According to r2SCAN, Cs3In2I5 in C2/m has a calculated minimum direct energy gap of 2.924 eV.

According to HSE06, ReO3-type tungsten(VI) oxide (ε_biax = +2.4% in the (111) plane) has a calculated minimum direct energy gap of 2.624 eV, an energy relative to the unstrained structure of 16.16 meV/atom and a mean in-plane stress σ∥ (positive = tensile) of 7.933 GPa. Experiment gives unstrained WO3 (P21/c) a smallest direct gap of 3.5 eV (direct optical gap, photoelectrochemical).

According to TPSSh, LuAlNb₂O₈ in Cm has a calculated minimum direct energy gap of 4.594 eV.

According to N12-SX, Be₂PAt in I4̄2d has a calculated minimum direct energy gap of 2.168 eV.

According to DD-PBE0, K₂SrSnS₄ in I4̄2m (ε_biax = -1.5% in the (001) plane) has a calculated minimum direct energy gap of 4.097 eV.

According to r2SCAN+rVV10, CdB₂GeO₆ in R3̄ (keeping the MgB₂GeO₆ lattice) has a calculated minimum direct energy gap of 5.480 eV.

At the OFR2 level, Sr₃Ag₂Mg₂P₄ in P3̄m1 shows a calculated minimum direct energy gap of 0.799 eV.

At the B1WC level, Ge₂Si in I4̄m2 shows a calculated minimum direct energy gap of 1.143 eV.

According to TASK, Li₂TlI₃ in P4̄m2 has a calculated minimum direct energy gap of 4.821 eV.

At the DD-r2SCANH level, ScGaAlN3 in Imm2 (at 5 GPa) shows a calculated minimum direct energy gap of 3.657 eV.

According to OFR2, TiAuAl in F4̄3m (keeping the HfAuAl lattice) has a calculated minimum direct energy gap of 0.849 eV.

According to r2SCAN, CdZn₅S₄Se₂ in P3m1 (sheared by +2.25% between the [112̄0] and [11̄00] axes) has a calculated minimum direct energy gap of 1.267 eV.

At the HSE06 level, rhombohedral potassium niobium oxide in R3m (ε_biax = +1.6% in the (112̄0) plane) shows a calculated minimum direct energy gap of 4.635 eV.

According to TPSSh, BeAg₂TiS₄ in I4̄2m (uniaxial strain ε = -2% along [100]) has a calculated minimum direct energy gap of 1.935 eV, an energy relative to the unstrained structure of 0.915 meV/atom and a uniaxial tensile stress (negative in compression) of -0.665 GPa.

At the LDA level, Sc₄InN₅ in Immm shows a calculated minimum direct energy gap of 0.682 eV.

At the PBEsol level, RbMgSb in P4/nmm (at 1 gigapascals) shows a calculated minimum direct energy gap of 1.158 eV.

At the r2SCAN0 level, CdHg₃Te₄ in I4̄2m (sheared by +4.5% between the [001] and [110] axes) (remark: doubtful) shows a calculated minimum direct energy gap of 0.891 eV.

According to DD-PBE0+SOC, K4BeAs2 in R-3m has a calculated minimum direct energy gap of 2.070 eV.

At the LDA+U level, ZnHfO₃ in R3̄ shows a calculated minimum direct energy gap of 4.457 eV.

At the evGW0@r2SCAN level, Te₂As₂S in R3̄m shows a calculated minimum direct energy gap of 0.866 eV.

At the HSE06 level, Rb₂Cd₂SnTe₄ in C2/m shows a calculated minimum direct energy gap of 1.762 eV.

At the MS-B86bl level, Ga₃AlN₄ in P4̄3m (ε_biax = +2.4% in the (001) plane) shows a calculated minimum direct energy gap of 2.083 eV. In the lab, Ga3AlN4 (alloy, P63mc) shows a band gap of 3.95 eV (film, 106 nm, 300 K, spectroscopic ellipsometry).

At the HISS level, ZnHg4Se2Te3 in I-4m2 (on the lattice of CdHg4Se2Te3) shows a calculated minimum direct energy gap of 0.411 eV.

According to HSE06, Ba3Be3AsP2H3 in R3 has a calculated minimum direct energy gap of 2.659 eV.